Computed values

Within DFT (r2SCAN), K4P2Pd in R-3m is found to have an E_f of -0.4 eV per atom.
As measured, C18H10Cl2O2S2 (P-1) at ambient pressure has an optical gap of 2.08 eV (295 K, optical spectroscopy). Within evGW0@PBEsol, C18H10Cl2O2S2 in P-1 (under 1 GPa pressure) is found to have a theoretical energy band gap of 2.9 eV.
Measurements on FeSn2 (I4/mcm) find an ordered moment of 1.6 μB (tetragonal, for Fe, neutron diffraction). FeSn2 in I4/mcm was studied in PBEsol+SOC, where its density of states N(E) averaged over approximately E_F ± 0.2 eV equals 0.536 states/eV per atom, its largest local spin magnetic moment μ_spin equals 1.575 μ_B and its highest atom-resolved orbital moment m_L in absolute value equals 0.040 μ_B.
NbRu3VW in P4mm was studied in DFT (r2SCAN), where its a-axis lattice constant equals 2.918 Å, its cell parameter along the c axis equals 10.38 Å, its crystal density equals 11.86 g/cc and its mean nearest-neighbour distance equals 2.619 Å.